{"formula": "orthorhombic Mn4Fe2InGa", "sg": "Pmmm", "case": "at the lattice parameters of Mn4Fe2AlGa", "xc": "DFT-PBEsol", "average DOS within approximately ±0.2 eV of the Fermi level [states/eV per atom]": 0.814, "spin polarization near EF [%]": 2.74, "maximum local spin moment [Bohr magnetons]": 2.057}
{"formula": "InGeP", "sg": "P3m1", "case": "on the lattice of AlGeP", "xc": "DFT-r2SCAN", "hole effective mass (harmonic mean over directions) [m_e]": 0.155, "median optical transition energy [eV]": 4.552}
{"formula": "tetragonal Cs2Eu2AsSb", "sg": "P4mm", "xc": "DFT-HSE06", "hole effective mass (harmonic mean over directions) [m_e]": 1.045, "maximum local spin moment [Bohr magnetons]": 6.730}
{"formula": "monoclinic ZnSb2O6 (zinc antimonate)", "sg": "C2/m", "case": "at 20 gigapascals", "xc": "PET-OMat-S (machine-learned potential)", "average volume per atom [Å3/atom]": 11.0, "experiment": "ZnSb2O6 (P42/mnm) at ambient pressure: volume = 11.19 Å³/atom (diffraction)"}
{"formula": "tetragonal CoAu5", "sg": "P4/mmm", "case": "+1.5% equibiaxial strain in (001)", "xc": "r2SCAN+rVV10", "calculated bandgap [eV]": 0.00}
{"formula": "orthorhombic Mg4Sn3", "sg": "Immm", "case": "at 2 gigapascals", "xc": "DFT-r2SCAN", "average volume per atom [Å3/atom]": 22.4}
{"formula": "monoclinic Gd2CuPtAl8Ge4", "sg": "C2/m", "xc": "DFT-r2SCAN", "net spin moment [Bohr magnetons per atom]": 0.89}
{"formula": "rhombohedral RuPt3GeSi3", "sg": "R3", "xc": "DFT-PBEsol", "average volume per atom [Å3/atom]": 14.2}
{"formula": "orthorhombic Sc3CoAg2", "sg": "Cmmm", "xc": "PET-OMat-S (machine-learned potential)", "bulk modulus B [GPa]": 85}
{"formula": "rhombohedral Rb2K2ZnBi2", "sg": "R-3m", "xc": "N12", "bulk modulus B [GPa]": 10}
{"formula": "IrAu7", "sg": "Fm-3m", "xc": "DFT (LDA)", "average DOS within approximately ±0.2 eV of the Fermi level [states/eV per atom]": 0.555}
{"formula": "monoclinic GeSi13", "sg": "Cm", "xc": "Tersoff (force field)", "average volume per atom [Å3/atom]": 20.2}